Computed values

NiPt [No. 3] (ε_[001] = +0.8%, uniaxial) was studied in MACE-MPA-0 (machine-learned potential), where its average volume per atom equals 13.6 Å^3/atom.
ordered Ga$_{0.25}$In$_{0.75}$N [No. 6] (+2% biaxial strain parallel to (001), zero out-of-plane strain) was studied in GFN1-xTB (tight binding), where its strain energy per atom equals 7.345 meV/atom and its avg. in-plane stress (+ = tension) equals 3.478 GPa.
Within DFT (LDA), Zr2V3C2N3 [I4mm] (on the lattice of Zr2Nb3C2N3) is found to have a calculated VBM–CBM gap of 0.00 eV.
Within rigid-ion Morse (force field), Cu$_2$MgSiO$_4$ [No. 164] is found to have a lowest optical phonon frequency at Γ (imaginary shown as negative) of -178.9 cm-1.
NaFe4Sb12 [Im-3] was studied in DFT-PBE, where its maximum atom-resolved spin moment equals 0.830 μB. In the lab, it shows an ordered moment of 0.25 μB (for Fe).
Mn$_3$ZnC [No. 221] (ISPIN = 1) was studied in DFT-PBEsol, where its N(E) within ~0.4 eV of E$_F$ equals 1.549 states/eV per atom.
Within DFT-PBE, wurtzite magnesium telluride (ε_[0001] = +0.8%, uniaxial) is found to have a calculated minimum direct band gap of 2.336 eV. Measurements on unstrained MgTe (β, wurtzite, P63mc) find a band gap of 3.49 eV (direct).
CoCuAl$_2$ [No. 67] was studied in DFT-PBE, where its maximum first-shell Co–neighbour separation r$_{max}$ equals 3.076 Å.